orthorhombic TaRh2Zn in Pmmm was studied in r2SCAN+SOC, where its ΔH_f equals -0.59 eV/atom.
rhombohedral Zr3CN in R-3 was studied in DFT (r2SCAN), where its ΔH_f equals -1.17 eV/atom.
Within vdW-DF2, zircon-type lutetium orthovanadate (remark: doubtful: it includes the strain energy of another functional's geometry) is found to have a ΔH_f of -3.41 eV/atom.
Within PET-OMAD-S (machine-learned potential), In4Ga2P3As3 in P3m1 is found to have a ΔH_f of -0.22 eV/atom.
Within DFT (r2SCAN), monoclinic Be3ZnSeTe3 in Pm is found to have a ΔH_f of -0.54 eV/atom.
RbNa2AgO2 in Pnnm was studied in SevenNet-l3i5 (machine-learned potential), where its ΔH_f equals -1.01 eV/atom.
rhombohedral LiLuTe2 in R-3m was studied in DFT-PBEsol, where its ΔH_f equals -1.24 eV/atom.
Within PET-MAD-S 1.6 (machine-learned potential), BaZnGa3 in I-4m2 is found to have a ΔH_f of -0.47 eV/atom.
Within r2SCAN+D3(BJ), orthorhombic Ba5SSe4 in Immm (remark: doubtful: it includes the strain energy of another functional's geometry) is found to have a ΔH_f of -2.43 eV/atom.
Within rMS-RPBEl, tetragonal Mg4Cu4As3P in I4mm is found to have a ΔH_f of -0.39 eV/atom.
Ni5Ge in C2/m was studied in BEEF-vdW, where its ΔH_f equals -0.15 eV/atom.
Within hybrid DFT (HSE06), rhombohedral silver indium telluride (AgInTe2) in R3m (remark: doubtful: it includes the strain energy of another functional's geometry) is found to have a ΔH_f of -0.35 eV/atom. Measurements on AgInTe2 (I-42d) find a formation enthalpy of -115 kJ/mol, or -0.298 eV per atom (at 298 K, by electromotive force measurements).